Compound  Space group  Case  Functional  Volume [Å3/atom]  experiment
Al3GaN3P  Amm2, no. 38  at 10 GPa  HSE06 hybrid DFT  12  -
Ni2SrSiGe  Fmm2, no. 42  -  r2SCAN+rVV10  17  -
AlBAs2  R3m, no. 160  at 20 GPa  DFT (PBEsol)  15  -
ZrY2N3  P-3m1, no. 164  at 8 GPa  r2SCAN meta-GGA  13  -
V2Ta Laves phase  Fd-3m, no. 227  -2% uniaxial strain along [110]  mBEEF  15  unstrained V2Ta (Fd-3m): volume = 15.29 Å³/atom (diffraction)
NaICl2  C2/c, no. 15  -  r2SCAN meta-GGA  31  -
ZnRhV  P4/nmm, no. 129  -  optB88-vdW  14  -
Cd2ZnSe3  Cc  -  r2SCAN+rVV10  26  -
Zn3Mg2Te5  I-4m2, no. 119  +1.5% uniaxial strain along [110]  MACE-MPA-0 (machine-learned potential)  32  -
CaSr3SO3  Pm-3m, no. 221  -  HSE06 hybrid DFT  20  -
CdZn2BeSeTe3  Pm, no. 6  at 4 GPa  HSE12  25  -
TiPdNiSi  F-43m  -  r2SCAN+rVV10  13  -